Calculated properties

ferroelectric orthorhombic HfO2, +2% [100] uniaxial strain / DFT (PBE) / computed band gap E_g: 4.41 eV; vs measured: unstrained HfO2 (phase not stated): band gap 6.0 eV
cubic Li2S in Fm-3m, lattice parameters set to Li2Se values / PBE+D4 / computed band gap E_g: 3.43 eV
orthorhombic O2Ti in Pca21, P = 10 GPa / DFT (PBE) / computed band gap E_g: 2.14 eV; vs measured: O2Ti (phase not stated) at ambient pressure: band gap 2.9 eV
tetragonal GeHfO8SiZr in I-4, +2.25% [110]/[001] shear strain / PBE0@PBE / computed band gap E_g: 6.86 eV
monoclinic S5Se3Sn4 in Cm / HSE06@PBE / computed band gap E_g: 1.24 eV; vs measured: SnS1.25Se0.75 (alloy, P-3m1): optical gap 1.71 eV (300 K, piezoreflectance)
Mo4S5Se3 in Pm, -1.6% biaxial strain in the (001) plane / HSE06@PBE / computed band gap E_g: 1.25 eV
tetragonal O6PbSrTi2 in I-42m, +0.75% (110) biaxial strain / PBEsol+U / computed band gap E_g: 2.14 eV; vs measured: Pb0.5Sr0.5TiO3 (alloy): optical gap 3.55 eV (film)
monoclinic N6Sc5Y in C2/m / r2SCAN+rVV10 / computed band gap E_g: 0.35 eV
monoclinic Hg3S2Te in C2 / hybrid DFT (HSE06) / computed band gap E_g: 1.22 eV
HfZrSe4, sheet, +2.4% uniaxial strain in its plane, at right angles to a shortest lattice vector / DFT (PBE) / computed band gap E_g: 0.43 eV
orthorhombic NbP2Ta in Pmm2, +0.8% [010] uniaxial strain / DFT (PBE) / computed band gap E_g: 0.00 eV
orthorhombic Al2CuNi in Imm2 / PW91 / computed band gap E_g: 0.00 eV